Ac3AlTe6 (space group P21212, orthorhombic)
functional: r²SCAN
modulus of elasticity in shear: 22 GPa
modulus of elasticity: 56 GPa

CsHf10RhZn3Bi4 (space group P4mm, tetragonal)
functional: r2SCAN+rVV10
E_f: -0.32 eV per atom

calcite-type GaBO3, neutral vacancy on the O sublattice (VO)
functional: r²SCAN
total magnetic moment change ΔM upon vacancy formation: 0.00 μB

TaAgAl (space group P2/m), (001) surface
functional: r²SCAN
surface energy per unit area: 0.88 J/m2

KTaW6Si6N18 (space group C2/m)
functional: r²SCAN
magnetic moment: 0.00 μB/atom

NiCuBi6 (space group Pmn21, orthorhombic)
functional: r²SCAN
magnetic moment: 0.00 μB/atom

xenotime-type LuAsO4
functional: r²SCAN
E_f: -2.58 eV per atom

NaCaSbTe3 (space group Cm, monoclinic)
functional: HSE06 with spin-orbit coupling
calculated band gap Eg: 1.25 eV

BiInO2(OH)2 (space group Cm, monoclinic)
functional: HSE
calculated smallest direct band-gap energy Eg,dir: 3.35 eV

TaSiAs (space group Pnma, orthorhombic)
functional: r²SCAN
cell volume per atom: 16.1 A^3/atom
measured: TaSiAs (P4/nmm): volume 16.03 Å³/atom (diffraction)

Hg3Cd4Se4S3 (space group I-4m2, tetragonal)
functional: r2SCAN+rVV10
modulus of elasticity in shear: 14 GPa
modulus of elasticity: 38 GPa

SiO2 (space group P3121, trigonal)
functional: r2SCAN+rVV10
cell volume per atom: 12.3 A^3/atom
measured: volume 12.54 Å³/atom (diffraction)